Computed values

[r2SCAN+rVV10] ordered Mg₀.₄Cd₀.₆S (space group Cmc2₁): bulk modulus B_0 = 62 GPa
[r2SCAN] Mn₃Ga (space group Pm3̄m): bulk modulus B_0 = 72 GPa
[r2SCAN] Ti₆MnSn₂ (space group P6̄2m): bulk modulus B_0 = 112 GPa
[r2SCAN] CdCo₃S₄ (space group P4̄3m): bulk modulus B_0 = 70 GPa
[r2SCAN] FeCoP (space group Pnma): bulk modulus B_0 = 192 GPa
[r2SCAN+U] GeMoO₄ (space group I4₁md): bulk modulus B_0 = 247 GPa
[r2SCAN] Sr₂SbI (space group R3̄m): bulk modulus B_0 = 24 GPa
[r2SCAN] ordered CuIn₀.₅Ga₀.₅S₂ (space group I4̄): bulk modulus B_0 = 79 GPa
[r2SCAN] ordered Ge₀.₂₅Si₀.₇₅O₂ (space group P3₂21): bulk modulus B_0 = 42 GPa
[r2SCAN+U] BaTmCuFeO₅ (space group P4mm): bulk modulus B_0 = 121 GPa
[r2SCAN+rVV10] Cd2AlAsS2 (space group R3m): bulk modulus B_0 = 63 GPa
[r2SCAN] CoPd₅Se₄ (space group I222): bulk modulus B_0 = 114 GPa
[r2SCAN] Mg₂NbN₃ (space group C2/c): bulk modulus B_0 = 200 GPa
[r2SCAN] Mn3NiH (space group P-4m2): bulk modulus B_0 = 105 GPa
[r2SCAN] antiperovskite Co₃CuN: bulk modulus B_0 = 214 GPa
[r2SCAN] YScB₂O₆ (space group P1̄): bulk modulus B_0 = 183 GPa
[r2SCAN] ordered LuFe₂Ge₀.₅Si₀.₅C (space group Cm): bulk modulus B_0 = 127 GPa
[r2SCAN] NaCa2Se (space group P4/nmm): bulk modulus B_0 = 21 GPa
[r2SCAN] Ru₂Ge (space group Pnma): bulk modulus B_0 = 255 GPa
[r2SCAN] Ti₉PbSi₂C₆ (space group P3̄m1): bulk modulus B_0 = 177 GPa
[r2SCAN+rVV10] Cu₃ZnTe₄ (space group Cm): bulk modulus B_0 = 57 GPa
[r2SCAN] ZrO₂ (space group C2/m): bulk modulus B_0 = 171 GPa [expt.: ZrO2 (P21/c): bulk modulus = 159 GPa (powder, 298 K, synchrotron X-ray diffraction under hydrostatic pressure)]
[r2SCAN] CdCr3S4 (space group Pmn21): bulk modulus B_0 = 47 GPa
[r2SCAN] NaBa2B17C (space group Cm): bulk modulus B_0 = 151 GPa